First-principles data

CoCdF4 (space group No. 65) was studied in DFT (PBEsol), where its average volume per atom equals 13.3 Å³/atom.
Within DFT (PBEsol), ordered Sc0.5Ga0.5N (space group No. 166) is found to have an average volume per atom of 10.3 Å³/atom.
Within DFT (PBEsol), hexagonal MoP (-2% biaxial strain in the (0001) plane) is found to have an average volume per atom of 13.8 Å³/atom. When unstrained MoP (P-6m2) is measured, the volume is 14.35 Å³/atom (diffraction).
Within DFT (PBEsol), Zr2GeSiO8 (space group P-4m2) is found to have an average volume per atom of 24.5 Å³/atom.